{"formula": "CsMnVCl₆", "sg": "P312, no. 149", "xc": "r2SCAN+rVV10", "net spin moment [μ_B/atom]": 0.8}
{"formula": "4Ha-tantalum(IV) selenide", "case": "vanadium on the Ta site (site 1 of 3), 1 out of 12", "xc": "HSE06+D3(BJ)", "highest spin magnetic moment among all atomic sites [μB]": 1.952}
{"formula": "UAl₃ (uranium trialuminide)", "sg": "Pm3̄m, no. 221", "case": "(111) face, 12.2 Å thick film", "xc": "MS-PBEl", "remark": "not the ground state; doubtful", "work function Φ [eV]": 3.5}
{"formula": "Sr₂Sn(001) slab", "sg": "Pnma, no. 62", "case": "20.0 Å thick film", "xc": "HSE06", "ionisation energy [eV]": 2.6}
{"formula": "CdSiP2", "sg": "I-42d", "case": "Pb substituting for Cd, 1 in 10", "xc": "HSE06", "calculated largest gap near E_F [eV]": 0.815, "calculated HOMO-LUMO energy gap ΔE_HL [eV]": 0.796, "observed": "undoped CdSiP2 (chalcopyrite, I-42d): band gap = 2.1 eV (300 K)"}
{"formula": "CdZnO₂(010) slab", "sg": "Cmc2₁, no. 36", "case": "12.6 Å thick film", "xc": "WC", "ionisation energy [eV]": 5.2}
{"formula": "beta-technetium(III) chloride", "case": "2D form, number of layers: 1", "xc": "r2SCAN", "work function Φ [eV]": 5.6}
{"formula": "NbV₄Pt₅(110) slab", "sg": "P4/mmm, no. 123", "case": "7.6 Å thick film", "xc": "PBEsol", "specific surface energy [J/m²]": 2.9}
{"formula": "Pt₂Se₃", "sg": "C2/m, no. 12", "case": "neutral vacant Se site (site 2 of 3), 30-atom cell, Se-rich growth conditions", "xc": "r2SCAN+D3(BJ)", "formation energy E_f [eV]": 2.2}
{"formula": "CrRh₂(010) slab", "sg": "Cmcm, no. 63", "case": "6.8 Å thick film", "xc": "PBEsol", "work function Φ [eV]": 5.1}
{"formula": "In₈P₅As₂Sb", "sg": "Amm2, no. 38", "case": "neutral vacant P site (site 1 of 2), supercell size: 32 atoms, reference: pure elements", "xc": "PBEsol", "remark": "doubtful", "formation energy E_f [eV]": 2.3}
{"formula": "Ru5Si3", "sg": "Pbam", "xc": "HSE03", "electronic density of states near the Fermi level (within about 0.4 eV) [states/eV per atom]": 0.495}
{"formula": "Zr6VSb2", "sg": "P31m", "case": "In substituting for Sb, 1 in 6", "xc": "r2SCAN", "substitution energy [eV]": 1.4}
{"formula": "SnSi13", "sg": "I-4m2", "xc": "optB88-vdW", "calculated largest gap near E_F [eV]": 0.367, "calculated HOMO-LUMO energy gap ΔE_HL [eV]": 0.367}
{"formula": "Pd4Cu3As", "sg": "I4/mmm", "case": "neutral As vacancy, 32-atom cell, from the pure elements", "xc": "SevenNet-l3i5 (machine-learned potential)", "formation energy E_f [eV]": 1.6}
{"formula": "Mn5Si3-type Y₅Si₃", "case": "Pt on the Si site, 1 out of 12", "xc": "LDA", "electronic density of states near the Fermi level (within about 0.4 eV) [states/eV per atom]": 0.757}
{"formula": "MgZnCd₄S₂Se₄", "sg": "Cm, no. 8", "xc": "r2SCAN", "hole effective mass m_h* harmonically averaged over directions [mₑ]": 0.391, "energy of mixing ΔE_mix (reference states: MgZn₅S₂Se₄ and MgCd₅S₂Se₄, both in space group Cm) [meV per atom]": 4.061}
{"formula": "TiPdNiSn", "sg": "F4̄3m, no. 216", "case": "neutral vacant Pd site, supercell size: 32 atoms, reference: pure elements", "xc": "MS-PBEl", "remark": "doubtful: it includes the strain energy of another functional's geometry", "formation energy E_f [eV]": 1.1}
{"formula": "HfZr₅In₄(110) slab", "sg": "P4/mmm, no. 123", "case": "8.8 Å thick film", "xc": "PBEsol", "specific surface energy [J/m²]": 1.5}
{"formula": "CaB₁₂Sn", "sg": "Fm3̄m, no. 225", "case": "neutral vacant Ca site, supercell size: 56 atoms, reference: pure elements", "xc": "r2SCAN", "formation energy E_f [eV]": 5.4}
{"formula": "SnGe₄O₉", "sg": "C2, no. 5", "case": "neutral Cu interstitial, supercell size: 28 atoms, reference: pure elements", "xc": "PBEsol", "formation energy E_f [eV]": 2.0}
{"formula": "SrI2", "sg": "Pbca", "xc": "HSE06", "atomic volume [Å³/atom]": 43, "observed": "volume = 41.18 Å³/atom (diffraction)"}
{"formula": "ZrNiCuSi₂(100) slab", "sg": "I4̄m2, no. 119", "case": "7.4 Å thick film", "xc": "SevenNet-l3i5 (machine-learned potential)", "specific surface energy [J/m²]": 1.7}
{"formula": "Ba₈ZnGa₂(010) slab", "sg": "C2/m, no. 12", "case": "8.6 Å thick film", "xc": "HSE06", "remark": "doubtful: it includes the strain energy of another functional's geometry", "specific surface energy [J/m²]": 0.4}